Calculated properties

At the r²SCAN+D3 level, rutile-type ruthenium dioxide shows a computed band-gap energy of 0.00 eV. Measurements on RuO2 (P42/mnm) find a band gap of 0 eV (rutile, metallic, no gap).

According to DFT (r2SCAN), tetragonal dimanganese boride has a total magnetic moment per atom of 0.02 μ_B/atom.

At the HSEsol level, rock-salt vanadium nitride shows a local spin moment on V of 1.29 μB.

According to DFT-LDA, ferberite (iron tungstate) has a local spin moment on Fe of 3.10 μB. As measured, it has an ordered moment of 4.75 μB (for Fe, at 30 K, by neutron diffraction, on a powder).

According to DFT (r2SCAN), zirconium silicate [I41/amd] (structure relaxed with r2SCAN+D4) has an optical dielectric constant of 3.87. Experiment gives ZrSiO4 (I41/amd) an electronic permittivity of 3.84 (zircon, above 10^12 Hz).

At the B3LYP level, Re4Si7 [Cm] shows a volume per atom of 14.1 Å^3/atom.

At the AM05 level, cubic diamond (carbon) shows an isotropic modulus of rigidity of 531 GPa, an E_iso of 1146 GPa, a Poisson coefficient ν in the isotropic approximation of 0.0780, an elastic tensor component C11 of 1075 GPa, an elastic tensor component C12 of 141 GPa and an elastic tensor component C13 of 141 GPa. In experiments on it, the shear modulus is 532.6 GPa (diamond, single crystal, GHz-ultrasonic interferometry), the Young's modulus is 1000 GPa (diamond), the Poisson's ratio is 0.07 (diamond, 298 K), the C11 is 1076 GPa (diamond, single crystal, 298 K, adiabatic) and the C12 is 125 GPa (diamond, single crystal, 298 K, adiabatic).

At the TASK level, RbPb2Br5 [I4/mcm] (after r2SCAN+rVV10 structural relaxation) shows a computed Eg (direct) of 4.34 eV. In the lab, it shows an optical gap of 3.51 eV (tetragonal layered, powder, optical absorption spectroscopy).